Simulation summary

Task: estimate the DFT (r2SCAN) result for AuLiCs₂F₆ (No. 123).
Answer: magnetic moment 0.00 μB/atom

Task: estimate the r2SCAN+rVV10 result for BeSnF6 (Fm-3m).
Answer: magnetic moment 0.00 μB/atom

Task: estimate the r2SCAN+rVV10 result for hexagonal LaPO₄.
Answer: magnetic moment 0.00 μB/atom

Task: estimate the hybrid DFT (HSE06) result for HfSrF₆ (No. 163).
Answer: magnetic moment 0.00 μB/atom

Q: What does DFT (r2SCAN) give for V₂TiC₃ (No. 139)?
A: The magnetic moment is 0.00 μB/atom.

Q: What does DFT (r2SCAN) give for half-Heusler PbPtHf?
A: The magnetic moment is 0.00 μB/atom.

Q: What does DFT (r2SCAN) give for Co₂Ni₄K₃Te₆ (No. 71) (remark: the magnetic order is undecided)?
A: The magnetic moment is 0.00 μB/atom.

Q: What does r2SCAN+rVV10 give for Cd₂KBS₄ (No. 121)?
A: The magnetic moment is 0.00 μB/atom.

Q: What does r2SCAN+rVV10 give for Sr₂N (No. 164)?
A: The magnetic moment is 0.00 μB/atom.

Task: estimate the r2SCAN+D4 result for AuCuBr₄ (No. 5).
Answer: magnetic moment 0.00 μB/atom

Q: What does DFT (r2SCAN) give for SrNa₂P₄O₁₂ (No. 82)?
A: The magnetic moment is 0.00 μB/atom.

Q: What does r2SCAN+U give for CrMn₂O₄ (No. 74)?
A: The magnetic moment is 0.00 μB/atom.
As measured, CrMn2O4 (spinel) has a saturation moment per atom of 0.154 μB.

Task: estimate the hybrid DFT (HSE06) result for double perovskite TaYSr₂O₆.
Answer: magnetic moment 0.00 μB/atom

Q: What does r2SCAN+U give for Ni₂Na₂F₉ (No. 146) (remark: the magnetic order is undecided)?
A: The magnetic moment is 0.23 μB/atom.

Task: estimate the r2SCAN+rVV10 result for K₂GeSe₃ (No. 2).
Answer: magnetic moment 0.00 μB/atom

Q: What does DFT-PBE give for YNiBN (P4/nmm)?
A: The magnetic moment is 0.00 μB/atom.

Task: estimate the hybrid DFT (HSE06) result for tetragonal Lu₂Ge₂O₇.
Answer: magnetic moment 0.00 μB/atom

Q: What does DFT-PBE give for rock-salt RbI (No. 225)?
A: The magnetic moment is 0.00 μB/atom.

Q: What does DFT (r2SCAN) give for rhombohedral TiBaO₃?
A: The magnetic moment is 0.00 μB/atom.

Task: estimate the r2SCAN0 result for Al₂SiO₅ (No. 4).
Answer: magnetic moment 0.00 μB/atom

Task: estimate the r2SCAN+U result for Fe₂KF₆ (No. 74).
Answer: magnetic moment 0.00 μB/atom

Task: estimate the r2SCAN+rVV10 result for Mn₂ZnY₂N₄ (No. 156).
Answer: magnetic moment 0.00 μB/atom

Task: estimate the DFT (r2SCAN) result for Ti₂CuNaO₆ (No. 65).
Answer: magnetic moment 0.00 μB/atom

Task: estimate the hybrid DFT (HSE06) result for TaLu₃O₄N₂ (No. 14).
Answer: magnetic moment 0.00 μB/atom

Task: estimate the r2SCAN+D3 result for xenotime-type LuPO₄.
Answer: magnetic moment 0.00 μB/atom

Task: estimate the r2SCAN+rVV10 result for O₂H₅Br (No. 12).
Answer: magnetic moment 0.00 μB/atom

Task: estimate the r2SCAN+rVV10 result for Na2Ti(BO3)2 (R-3m).
Answer: magnetic moment 0.00 μB/atom

Task: estimate the DFT-PBE result for Sb₂O₃ (No. 62).
Answer: magnetic moment 0.00 μB/atom

Q: What does r2SCAN+rVV10 give for AuFeK₂I₆ (No. 14)?
A: The magnetic moment is 0.00 μB/atom.

Q: What does DFT-PBE give for LiFePO4 (Cmcm)?
A: The magnetic moment is 0.00 μB/atom.
In the lab, LiFePO4 (orthorhombic olivine, Pnma) shows a saturation moment per atom of 0.6286 μB (single crystal, in a saturating field, 5 K, pulsed-field magnetization).

Task: estimate the DFT (r2SCAN) result for Ni₉Ti₂Hf (No. 160).
Answer: magnetic moment 0.00 μB/atom

Q: What does DFT (r2SCAN) give for orthorhombic LaInO3 (Pnma)?
A: The magnetic moment is 0.00 μB/atom.